DFT results

* (110)-oriented chalcopyrite InAgSe$_2$ surface [I-42d, #122], d$_{slab}$ = 6.4 Å: DFT (LDA) EA 4.6 eV
* Sr [Fm-3m, #225]: MACE-MPA-0 (machine-learned potential) mean atomic volume 55 Å³/atom; vs measured: volume 56.32 Å³/atom (diffraction)
* (0001)-oriented hcp Sc surface, d$_{slab}$ = 5.1 Å: rSCAN density of electronic states g(E) within roughly 0.2 eV on either side of the Fermi level 2.611 states/eV per atom
* SnSi$_5$C$_6$ [P3m1, #156], neutral silicon-on-tin antisite defect, 48-atom simulation cell, with respect to the elemental phases: DFT (r2SCAN) E$_{form}$ -3.4 eV
* Sn7C [P-43m]: PBE+D3(BJ) calculated band gap 0.0 eV
* (100)-oriented NiRuSi$_2$ surface [P2$_1$, #4], d$_{slab}$ = 4.6 Å: DFT-PBEsol work function 4.5 eV
* (0001)-oriented Hg$_3$Li surface [P6$_3$/mmc, #194], d$_{slab}$ = 4.8 Å: LDA (VWN) (remark: doubtful: it includes the strain energy of another functional's geometry) surface formation energy 0.7 J m⁻²
* (10-10)-oriented MoTiN$_2$ surface [P-3m1, #164], d$_{slab}$ = 12.3 Å: DFT-PBEsol nearest-neighbor distance averaged over all atoms 2.039 Å, distance between the top and bottom atomic planes of the slab 10.78 Å, shortest interatomic distance d$_{min}$ 1.927 Å
* (110)-oriented rock-salt PbSe surface, d$_{slab}$ = 4.4 Å: DFT (LDA) nearest-neighbor distance averaged over all atoms 2.794 Å, distance between the top and bottom atomic planes of the slab 1.993 Å, shortest interatomic distance d$_{min}$ 2.794 Å
* rock-salt YSe [Fm-3m, #225], substitutional tellurium on the selenium site, 1/16 substitution: SevenNet-l3i5 (machine-learned potential) ΔE$_{sub}$ 1.0 eV
* Ag [Fm-3m], (111) surface, 9.4 Å film: DFT-PBE calculated band gap 0.0 eV; vs measured: bulk Ag (Fm-3m): band gap 0 eV (a metal, no gap)
* RuSrO$_3$ [Cmcm, #63]: MACE-MPA-0 (machine-learned potential) mean atomic volume 13 Å³/atom; vs measured: RuSrO3 (Pnma): volume 12.08 Å³/atom (diffraction)
* (100)-oriented TiHf$_5$C$_6$ surface [C2/m, #12], d$_{slab}$ = 9.7 Å: DFT-PBEsol surface formation energy 3.8 J m⁻²
* CuAu-I Ga$_{0.5}$Al$_{0.5}$As, neutral missing arsenic atom, supercell of 32 atoms: DFT-PBE average displacement of first-nearest-neighbor atoms away from the defect site -0.208 Å, largest displacement of a host atom 0.383 Å
* hessite (Ag$_2$Te), (010) slab, d$_{slab}$ = 8.8 Å: DFT-PBEsol surface formation energy 0.3 J m⁻²
* ordered In$_{0.4}$Al$_{0.6}$As$_{0.2}$Sb$_{0.8}$ [R3m, #160]: DFT-PBE mean atomic volume 31 Å³/atom
* (010)-oriented Au$_2$O$_3$ surface [Fdd2, #43], d$_{slab}$ = 6.4 Å: DFT-PBEsol EA 6.4 eV
* Sn [Cmce], (001) surface, 9.7 Å film: DFT-PBE calculated band gap 0.0 eV; vs measured: bulk Sn (α): band gap 0.0 eV (0 K, direct)
* WTe$_2$, atomically thin sheet: DFT-PBE E$_{vac}$ − E$_{VBM}$ 4.7 eV
* BaSeO3 [P21/m], (010) surface, 11.3 Å film: DFT-PBEsol E$_{vac}$ − E$_{VBM}$ 6.1 eV
* Sc$_2$O$_3$ [R-3c, #167], neutral missing oxygen atom, O-rich limit, 40-atom supercell: r2SCAN+rVV10 (remark: doubtful: it includes the strain energy of another functional's geometry) E$_{form}$ 7.3 eV
* HfO$_2$, (100)-oriented film, with a thickness of about 8 Å: HSE06@PBE calculated band gap 5.9 eV
* TlRbTe [Pnma, #62], neutral native thallium interstitial, 24-atom simulation cell, with respect to the elemental phases: PBEsol+D3(BJ) (remark: doubtful: it includes the strain energy of another functional's geometry) E$_{form}$ 0.9 eV
* ordered GeS$_{0.5}$Se$_{0.25}$Te$_{0.25}$ [Pm, #6]: HSE06@PBE calculated band gap 0.9 eV